As measured, unstrained SiO2 (P42/mnm) has an optical gap of 8.75 eV (single crystal, 290 K, optical absorption threshold).
Q: What does HSE06@PBE give for stishovite (SiO2) (+3.6% shear strain between [100] and [001])?
A: The calculated VBM–CBM gap is 7.81 eV.

When CeO2 (cubic fluorite, Fm-3m) is measured, the smallest direct gap is 3.27 eV (powder, UV-vis absorption).
Task: estimate the PBEsol result for CeO2 [No. 136].
Answer: calculated minimum direct band gap 2.429 eV

Task: estimate the GLLB-SC result for Ge2HfSiN4O2 [No. 1].
Answer: calculated VBM–CBM gap 4.85 eV

Q: What does PBE+D3(BJ) give for NbMoS4 [No. 187] (+1.5% biaxial strain in the (0001) plane)?
A: The DOS near EF (about ±0.2 eV) is 0.449 states/eV per atom, the energy difference ΔE with respect to the unstrained lattice is 6.648 meV per atom and the average in-plane stress (tensile positive) is 3.729 GPa.